First-principles data

compound & symmetry & system & functional & remark & result & experimental value \\
\hline
NdAlO$_3$ & I4/mcm & - & r²SCAN & - & energy of formation -3.57 eV/atom & NdAlO3 (perovskite, R-3c): formation enthalpy -1794.1 kJ/mol (298 K) \\
Ca$_2$Ti$_4$O$_7$ & I4/mmm & - & r²SCAN & the magnetic order is undecided & largest atomic moment 0.23 μB; magnetisation 0.07 T; size of the spin polarisation at Fermi level 28 %; lead of parallel spins over the best other order 0.0 meV per magnetic atom & - \\
LuF3 & Pnma & - & r²SCAN & - & calculated band gap 8.26 eV & - \\
Mg5In4Ga4Se17 & I-4 & - & r2SCAN+rVV10 & - & volume 26.5 Å³/atom & - \\
Lu$_{15}$Co$_{19}$Ni$_{14}$ & R3m & Vac$_\text{Ni}^{×}$ & r²SCAN & - & change of the net moment by a vacancy -0.26 μB & - \\
Ho$_3$TaO$_7$ & P1 & - & r²SCAN & - & density 9.27 g/cm³; energy above competing phases 18 meV/atom & - \\
HfFeSi$_2$ & Pbam & - & r²SCAN & - & density 8.62 g/cm³; energy above competing phases 8 meV/atom; cohesive energy 5.66 eV/atom; states at Fermi level 0.37 per eV per atom & - \\
BaSiTeSe$_2$ & Pnma & - & r²SCAN & - & energy of formation -1.15 eV/atom & - \\
Fe2Ga3 & P-3m1 & - & r²SCAN & - & energy of formation -0.10 eV/atom & - \\
ScGaS$_3$ & Pnma & - & HSE & - & calculated least direct gap 3.09 eV & - \\
(0001)-oriented Ba$_4$As$_2$Br surface & R-3m & - & r2SCAN+rVV10 & - & work function 2.85 eV & - \\
Co$_4$B$_6$O$_{13}$ & I-43m & - & r2SCAN+U & - & shear modulus 94 GPa; Young's modulus 243 GPa & - \\
Ag$_2$BiCl$_2$F$_3$ & P-1 & Vac$_\text{Ag}$ & the study of a defect (r2SCAN, against HSE06's band edges, with one trapped carrier's self-interaction removed) & - & defect's formation energy in mid-gap, under the growth that favours it 0.20 eV & - \\
ZnSc2GeS6 & P21/c & - & derived from HSE06, and from the study of doping limits (r2SCAN, against HSE06's band edges) & - & span between the two doping limits 1.55 eV & - \\
Sc$_2$Te$_3$ & R-3m & temperature: 1200 & PET-MAD corrected by r2SCAN, by classical dynamics & - & mean linear thermal expansion from 300 K to 1200 K in dynamics under a potential corrected by DFT 18.2 10⁻⁶/K & - \\
NiBe$_7$Zn$_4$ & R-3m & - & r²SCAN & - & net moment 0.00 μB/atom & - \\
Zn$_2$Ti$_5$O$_{12}$ & P6$_3$mc & - & HSE & - & energy of formation -2.77 eV/atom & - \\
InAlP2 & Pmn21 & - & HSE & - & calculated band gap 2.06 eV & In0.5Al0.5P (zincblende random alloy, F-43m): smallest direct gap 2.6 eV (film, low-temperature optical absorption) \\
Bi$_2$ScO$_4$I & P4/mmm & - & DD-r2SCANH with spin-orbit coupling & - & calculated band gap 2.43 eV & - \\
TlGa$_2$(BO$_3$)$_3$ & Cc & - & r2SCAN+rVV10 & - & volume 9.5 Å³/atom & - \\
Rb$_2$LiGdH$_6$ & Fm-3m & - & an estimate of Ce³⁺'s light (r2SCAN+U ΔSCF and a learned potential's force constants) & - & estimated Stokes shift of Ce³⁺ 0.21 eV; estimated width of each of Ce³⁺'s two emission bands at 300 K 282 meV & - \\
Ca4Pt7Ga6 & Im-3m & - & r²SCAN & - & net moment 0.00 μB/atom & - \\
(013)-oriented Mg$_5$Sb$_4$O$_{15}$ surface & P1 & - & r²SCAN & - & surface energy 1.49 J/m2 & - \\
Li2RhBi & F-43m & (110) surface & r²SCAN & on (110), O next to Li, H to Li and Rh & barrier to splitting adsorbed H2O in r2SCAN 0.92 eV; transition-state energy for splitting H2O in r2SCAN -0.08 eV & - \\